Calculated properties

formula; symmetry; system; theory; mean atomic volume [A^3/atom]; lab value
WC-type zirconium monotelluride; -; +0.75% uniaxial strain along [11-20]; r2SCAN; 24.3; unstrained ZrTe (P-6m2): volume 23.63 Å³/atom (diffraction)
Br2CaF2Sr; P-1, no. 2; -; r2SCAN; 25.9; -
sodium tantalate (NaTaO3); R-3, no. 148; -; r2SCAN; 12.8; NaTaO3 (Pnma): volume 12.54 Å³/atom (diffraction)
seleninyl fluoride (SeOF2); P2_1/m, no. 11; at 3 GPa; HSE06+D3; 14.2; SeOF2 (Pca21) at ambient pressure: volume 16.44 Å³/atom (diffraction)
WMo2STe2Se3; Cm; -; rVV10; 22.7; -
Al7AsInN5P2; Pm, no. 6; -1% uniaxial strain along [010]; r2SCAN; 14.4; -
gallium phosphide (GaP); P4_2/mnm, no. 136; -; LDA; 20.8; GaP (F-43m): volume 20.24 Å³/atom (diffraction)
LaLuP2; P4/mmm, no. 123; -; LDA; 23.1; -
Hf3S2Se3Te; P3m1, no. 156; -; r²SCAN+rVV10; 25.1; -
Ta2O5; Pmmn; -2% biaxial strain in the (001) plane; r2SCAN; 13.5; unstrained Ta2O5 (Pmmm): volume 12.73 Å³/atom (diffraction)
B6TaW2; R-3m, no. 166; -1% uniaxial strain along [11-20]; mBEEF; 8.7; -
AgMgZn; P-6m2, no. 187; -; r2SCAN; 17.3; -
AlN5Sc4; I4/m, no. 87; -; r2SCAN; 10.8; -
δ-GaSe; P63mc; -2% uniaxial strain along [11-20]; r²SCAN+D3(BJ); 24.3; unstrained GaSe (P63mc): volume 24.41 Å³/atom (diffraction)
CuGeInS4; I-4, no. 82; +3% biaxial strain in the (100) plane; r2SCAN; 23.0; -
GaSSeTl; R3m, no. 160; -; MACE-MPA-0+D3(BJ) (machine-learned potential); 26.0; -